Simulation summary

LaPtGaSi (space group Cmcm) | r2SCAN meta-GGA | density: 8.720 g/cm³ | mean distance to the nearest neighbour: 2.666 Å | lattice constant a: 4.375 Å | lattice constant b: 17.34 Å | lattice constant c: 4.336 Å | mean distance from the Ga site to its 3 nearest neighbours: 2.541 Å
C$_{14}$H$_{20}$AuF$_{12}$N$_{2}$O$_{2}$ (space group P2/c, #13) | r2SCAN+D3(BJ) | density: 2.294 g/cm³ | mean distance to the nearest neighbour: 1.206 Å | lattice constant a: 12.36 Å | lattice constant b: 6.517 Å | lattice constant c: 14.04 Å | β of the conventional cell: 120.5 °
CoPd$_{2}$Pt$_{4}$ (space group R3m, #160) | GGA-PBEsol | density: 17.41 g/cm³ | mean distance to the nearest neighbour: 2.658 Å | lattice constant a: 2.723 Å | lattice constant c: 46.87 Å | mean distance from the Pt site to its 12 nearest neighbours: 2.748 Å
SrZnYTaO$_{6}$ (space group F$\bar{4}$3m, #216) | HSE06 hybrid DFT | density: 6.901 g/cm³ | mean distance to the nearest neighbour: 2.128 Å | lattice constant a: 7.934 Å | mean distance from the Zn site to its 6 nearest neighbours: 2.017 Å
Hf$_{2}$Co$_{3}$Si (space group P6$_{3}$/mmc, #194) | r2SCAN meta-GGA | density: 11.65 g/cm³ | mean distance to the nearest neighbour: 2.492 Å | lattice constant a: 4.961 Å | lattice constant c: 7.517 Å | mean distance from the Hf site to its 16 nearest neighbours: 2.870 Å
Pb6CdS7 (space group I4/mmm) | r2SCAN meta-GGA | density: 7.201 g/cm³ | mean distance to the nearest neighbour: 2.785 Å | lattice constant a: 4.201 Å | lattice constant c: 41.28 Å | mean distance from the S site to its 6 nearest neighbours: 2.964 Å
Ni2Co3RuSi4 (space group Pmm2) | r2SCAN meta-GGA | density: 7.116 g/cm³ | mean distance to the nearest neighbour: 2.331 Å
Cu$_{2}$CoGeTe$_{4}$ (space group I$\bar{4}$2m, #121) | r2SCAN meta-GGA (remark: not the ground state) | density: 6.023 g/cm³ | mean distance to the nearest neighbour: 2.565 Å | lattice constant a: 5.973 Å | lattice constant c: 11.89 Å | mean distance from the Co site to its 4 nearest neighbours: 2.575 Å [experiment: Cu2CoGeTe4 (orthorhombic): density 6.09 g/cm³ (X-ray density)]
Pb$_{2}$SnSiP$_{4}$ (space group I$\bar{4}$, #82) | r2SCAN meta-GGA | density: 5.678 g/cm³ | mean distance to the nearest neighbour: 2.455 Å | lattice constant a: 6.822 Å | lattice constant c: 8.611 Å | mean distance from the Pb site to its 4 nearest neighbours: 2.952 Å
Sr$_{4}$SeTe$_{3}$ (space group Cmmm, #65) | GGA-PBEsol | density: 4.877 g/cm³ | mean distance to the nearest neighbour: 3.223 Å | lattice constant a: 9.221 Å | lattice constant b: 13.03 Å | lattice constant c: 4.604 Å | mean distance from the Sr site to its 6 nearest neighbours: 3.258 Å
Ag$_{2}$Sb$_{2}$MnTe$_{6}$ (space group C2/m, #12) | r2SCAN meta-GGA | density: 6.691 g/cm³ | mean distance to the nearest neighbour: 2.892 Å | lattice constant a: 7.333 Å | lattice constant b: 12.52 Å | lattice constant c: 7.393 Å | β of the conventional cell: 110.7 °
RhCu (space group I41/amd) | r2SCAN meta-GGA | density: 10.81 g/cm³ | mean distance to the nearest neighbour: 2.623 Å | lattice constant a: 3.709 Å | lattice constant c: 7.437 Å | mean distance from the Cu site to its 12 nearest neighbours: 2.625 Å
Ca6Sc2O (space group Fm-3m) | r2SCAN meta-GGA | density: 2.045 g/cm³ | mean distance to the nearest neighbour: 2.732 Å | lattice constant a: 10.40 Å | mean distance from the Sc site to its 12 nearest neighbours: 3.680 Å
Cu$_{3}$NiAl$_{6}$ (space group Amm2, #38) | GGA-PBEsol | density: 5.068 g/cm³ | mean distance to the nearest neighbour: 2.556 Å | lattice constant a: 3.890 Å | lattice constant b: 3.893 Å | lattice constant c: 17.79 Å | mean distance from the Cu site to its 14 nearest neighbours: 2.775 Å
Ba$_{2}$TlSbO$_{6}$ (space group P4/mmm, #123), ordering with P4/mmm symmetry, 67% of pairs unlike | r2SCAN meta-GGA | density: 7.685 g/cm³ | mean distance to the nearest neighbour: 2.200 Å
YB$_{6}$ (space group Pm$\bar{3}$m, #221) | GGA-PBEsol | density: 3.772 g/cm³ | mean distance to the nearest neighbour: 1.817 Å | lattice constant a: 4.076 Å | mean distance from the Y site to its 24 nearest neighbours: 2.994 Å [experiment: density 3.72 g/cm³ (cubic), a = 4.1 Å (cubic)]
W4Nb5 (space group P-3m1) | r2SCAN meta-GGA | density: 13.07 g/cm³ | mean distance to the nearest neighbour: 2.748 Å | lattice constant a: 4.587 Å | lattice constant c: 8.362 Å | mean distance from the W site to its 8 nearest neighbours: 2.793 Å
WAlO$_{4}$ (space group Cmmm, #65) | r2SCAN meta-GGA | density: 7.656 g/cm³ | mean distance to the nearest neighbour: 1.895 Å [experiment: WAlO4 (C2/m): density 7.69 g/cm³ (single crystal)]
Ca2AlNS2 (space group Cmc21) | HSE06 hybrid DFT | density: 2.410 g/cm³ | mean distance to the nearest neighbour: 2.165 Å | lattice constant a: 13.25 Å | lattice constant b: 6.812 Å | lattice constant c: 5.658 Å | mean distance from the Ca site to its first shell of neighbours: 2.308 Å
BaAgAl$_{6}$ (space group P4/mmm, #123) | r2SCAN meta-GGA | density: 3.928 g/cm³ | mean distance to the nearest neighbour: 2.761 Å | lattice constant a: 4.537 Å | lattice constant c: 8.360 Å | mean distance from the Al site to its 5 nearest neighbours: 2.698 Å
Cd$_{8}$S$_{3}$Se$_{4}$Te (space group P4/mmm, #123) | r2SCAN meta-GGA | density: 6.543 g/cm³ | mean distance to the nearest neighbour: 2.747 Å | lattice constant a: 4.017 Å | lattice constant c: 22.63 Å | mean distance from the Cd site to its 6 nearest neighbours: 2.837 Å
thortveitite-type Mn2P2O7 (space group C2/m) | r2SCAN meta-GGA | density: 3.750 g/cm³ | mean distance to the nearest neighbour: 1.636 Å | lattice constant a: 6.621 Å | lattice constant b: 8.568 Å | lattice constant c: 4.541 Å | β of the conventional cell: 102.7 ° [experiment: density 3.707 g/cm³, a = 6.62, b = 8.578, c = 4.538 Å (powder, 296 K, X-ray diffraction, on the paper's own axes)]
VTa3C3Si (space group R3m) | r2SCAN meta-GGA | density: 11.37 g/cm³ | mean distance to the nearest neighbour: 2.231 Å | lattice constant a: 3.076 Å | lattice constant c: 35.19 Å | mean distance from the V site to its 6 nearest neighbours: 2.134 Å
Cr3Si-type Nb$_{3}$Sb, ε_[001] = -1%, uniaxial | r2SCAN meta-GGA | density: 9.095 g/cm³ | mean distance to the nearest neighbour: 2.705 Å | shortest distance from Sb to its first shell of neighbours: 2.930 Å | longest distance from Sb to its first shell of neighbours: 2.956 Å | mean transverse strain: 0.233 % [experiment: unstrained Nb3Sb (β-W, Pm-3n): density 8.83 g/cm³]